Computed values

monoclinic Hf₂ZrO₆ (space group No. 14) / r²SCAN / shear modulus 99 GPa / E 255 GPa
hexagonal BaPt₂Au₃ (112̄0) surface (space group No. 191) / r²SCAN / surface formation energy 1.05 J m⁻²
monoclinic Cu₅O₆ (100) surface (space group No. 12) / r²SCAN+U+rVV10 / surface formation energy 0.39 J m⁻²
rock-salt tantalum nitride / r²SCAN+rVV10 / calculated E_gap 0.00 eV [experiment: band gap = 0 eV (NaCl type, a metal, no gap)]
tetragonal Ho₂InGe₂ (310) surface (space group No. 127) / r²SCAN / surface formation energy 0.90 J m⁻²
Heusler Co2TiSn (space group Fm-3m) / r²SCAN / net magnetization 0.50 μB per atom [experiment: saturation moment per atom = 0.48 μB]
orthorhombic MgAl₆GeP₈ (space group No. 31) / r²SCAN / shear modulus 46 GPa / E 116 GPa
Tl4Sr8Nb11MoO39N (space group P1) / r²SCANh / ΔEf -2.83 eV/atom
(NH4)2C2O4·H2O (space group P21212) / r²SCAN+rVV10 / volume per atom 7.8 A^3/atom [experiment: volume = 8.12 Å³/atom (diffraction)]
orthorhombic BaAc₂GeSe₂ (space group No. 59) / r²SCAN+rVV10 / density 6.65 g/cm³ / energy above the lowest-energy combination of other phases 19 meV per atom / cohesion energy 5.10 eV/atom / density of states at the Fermi level 0.07 per eV per atom
MnFeNi4Rh2 (space group P4mm), neutral Fe vacancy / r²SCAN / change in total supercell magnetisation on introducing a vacancy -2.08 Bohr magnetons
RbTi2W5Bi (space group P4/nmm) / r²SCAN+rVV10 / relative area of the most exposed facet family in the Wulff construction 90 % / flatness of the Wulff construction 17.75 / elongation of the equilibrium crystal shape 1 / Wulff crystal sphericity 0.32
hexagonal Ni₁₄In₇WTe₁₄ (space group No. 176) / r²SCAN+rVV10 / volume per atom 20.2 A^3/atom
AcSCl (space group F-43m) / r²SCAN / shear modulus 23 GPa / E 62 GPa
cubic Li₂HgBr₄ (space group No. 227) / r²SCAN+rVV10 / volume per atom 25.6 A^3/atom
trigonal SrCo₂F₆ (space group No. 162) / HSE06 / calculated E_gap 5.08 eV
tetragonal La₂Si (space group No. 140) / r²SCAN / bulk modulus B0 47 GPa
alpha-gallium nitride / r²SCAN / high-frequency dielectric constant ε∞ (r2SCAN) 5.43 [experiment: electronic permittivity = 5.35 (wurtzite, high-frequency)]
rhombohedral Tl₂Zr₄Te₅ (space group No. 160), spin-restricted / r²SCAN+rVV10 / volume per atom 26.5 A^3/atom
rhombohedral Ba₃Ni₁₇Ga₁₀ (space group No. 166) / r²SCAN / shear modulus 33 GPa / E 89 GPa
rhombohedral CsC₇Te (space group No. 148) / r²SCAN+rVV10 / density 3.31 g/cm³ / energy above the lowest-energy combination of other phases 49 meV per atom / cohesion energy 6.56 eV/atom / density of states at the Fermi level 0.11 per eV per atom
orthorhombic Mg₃In₂Si₃O₁₂ (space group No. 62) / HSE06 / calculated minimum vertical gap between the valence and conduction bands 5.47 eV
hexagonal ScRe₃N₆ (0001) surface (space group No. 182) / r²SCAN (remark: may be polar) / surface formation energy 2.57 J m⁻²
hexagonal Al₃VN₄ (space group No. 194) / DD-r²SCANH / calculated E_gap 1.64 eV